ZnTiO3 (Cmc21) by SevenNet-0+D3(BJ) (machine-learned potential) (remark: without LO-TO splitting) → highest-frequency Γ mode without LO–TO splitting 736 cm^-1
double perovskite Ba2LuSbO6 by r2SCAN → density ρ 7.574 g/cc, mean NN distance 2.206 Å, lattice parameter along the a axis 8.365 Å, average of the 6 shortest interatomic distances from the Lu site 2.189 Å
Sr4GeSn (R-3m) by r2SCAN → elastic Debye temperature θ_D 211.7 K
ordered ZnSe0.125Te0.875 (P-4m2, tetragonal) by PBEsol → computed minimum direct energy gap 1.119 eV
Zr6Cr3Ir2Au (Cmmm, orthorhombic) by PBEsol → softest optical mode frequency at q = 0 (negative if unstable) 67.23 cm^-1
Mg2AgAu4 (I4/mmm, tetragonal) by TM → computed band gap E_g 0.0 eV
Ti4Ga3Hg (I4/mmm, tetragonal), on the lattice of Ti4Cu3Hg by r2SCAN → softest optical mode frequency at q = 0 (negative if unstable) 102.2 cm^-1
ZrHf2S2Se4 (C2/m, monoclinic) by rVV10 (remark: without LO-TO splitting) → highest-frequency Γ mode without LO–TO splitting 295 cm^-1
lithium tetrathiophosphate (I-42m, tetragonal), on the lattice of Li3PSe4 by r2SCAN → mean NN distance 2.284 Å, average of the 4 shortest interatomic distances from the S site 2.494 Å
CrMn2Ga (Fm-3m, cubic), +2.4% biaxial strain in the (001) plane, other dimensions held by PBEsol (remark: doubtful) → density of states N(E) averaged over approximately E_F ± 0.2 eV 0.883 states/eV per atom, mean magnitude of the group velocity on the Fermi surface 1.826 10⁵ m/s, spin polarization around the Fermi energy -87.69 %, max. atomic spin moment m_s 1.182 μ_B, ΔE vs. the undeformed cell 18.50 meV per atom, mean biaxial stress (tension positive) 9.846 GPa
NaSnAs (R3m, rhombohedral) by rMS-RPBEl (remark: doubtful: the cell isn't fully relaxed) → m_h* (harmonic average over directions) 0.446 m₀
potassium metatantalate (Cmmm, orthorhombic) by BEEF-vdW → computed minimum direct energy gap 2.869 eV; vs experiment: KTaO3 (Pm-3m): smallest direct gap 4.35 eV (single crystal, spectroscopic ellipsometry)
TiSiO4 (Cmmm) by mBJ → m_h* (harmonic average over directions) 1.941 m₀
HfSTe (C2/m, monoclinic) by r2SCAN+rVV10 → lattice parameter along the a axis 13.65 Å, unit cell dimension b 3.761 Å, c-axis lattice parameter 6.541 Å, density ρ 6.689 g/cc, mean NN distance 2.654 Å, angle β between the conventional lattice vectors a and c 91.90 °
MgCd3Hg2S6 (P3m1, trigonal) by SevenNet-l3i5+D3(BJ) (machine-learned potential) → cell volume per atom 25 Å³/atom
Co2PtPdSi2 (P4mm, tetragonal), +1.5% uniaxial strain along [110] by PBEsol → density of states N(E) averaged over approximately E_F ± 0.2 eV 0.771 states/eV per atom, ΔE vs. the undeformed cell 2.122 meV per atom, uniaxial tensile stress (negative in compression) 3.465 GPa